Simulation summary

## Ni₃P (space group R3, No. 146)
PBEsol results
lowest plasma frequency ω_p along any direction: 1.64 eV
max. eigenvalue of the ω_p tensor: 1.66 eV
r.m.s. velocity on the Fermi surface: 1.63 10⁵ m/s
ρλ product: 31.7 10⁻¹⁶ Ω m²
best-axis ρλ product: 31.6 10⁻¹⁶ Ω m²
ρ × λ (worst-case axis): 32.0 10⁻¹⁶ Ω m²

## CaPtRh₂O₆ (space group Cmcm, No. 63)
r²SCAN results
E_form: -1.32 eV per atom

## Bi₂SiO₅ (space group Cmcm, No. 63)
HSE06 results
theoretical bandgap energy: 4.03 eV

## YAgTe2 (space group P-3m1)
r2SCAN+rVV10 results
net spin moment: 0.00 Bohr magnetons per atom

## FePdAs₄ (space group Fdd2, No. 43)
r2SCAN+rVV10 results
cell volume per atom: 16.6 Å3/atom

## BaCoIO6 (space group P312)
HSE06 results
theoretical bandgap energy: 4.14 eV

## MoO₃ (space group P2₁, No. 4)
r2SCAN+rVV10 results
cell volume per atom: 13.6 Å3/atom
experimental value: MoO3 (Pnma): volume = 12.69 Å³/atom (diffraction)

## Cs₂AuCl₆ (space group Cmmm, No. 65)
rev-vdW-DF2 results
net spin moment: 0.00 Bohr magnetons per atom

## TiVC₂ (space group R3̄m, No. 166)
anisotropic Eliashberg theory in PBEsol results
T_c obtained by solving the anisotropic Eliashberg equations: 3.3 K

## Ti₃MoB₂ (space group Amm2, No. 38)
r²SCAN results
remark: the magnetic order is undecided
max. atomic moment: 0.20 Bohr magnetons
saturation magnetization: 0.10 T
absolute DOS spin polarization at E_F: 0.0 %
energy of the lowest non-ferromagnetic order relative to the ferromagnetic state: 0.1 meV per magnetic atom

## La₂Ni₂I (space group P1̄, No. 2)
r²SCAN results
intrinsic resistivity at 300 K: 136.3 micro-ohm cm

## scheelite-type CaMoO4 (space group I41/a)
r²SCAN results
remark: without LO-TO splitting
highest optical phonon frequency at Γ: 895 cm⁻¹
experimental value: highest zone-centre phonon = 879 cm⁻¹ (spontaneous Raman)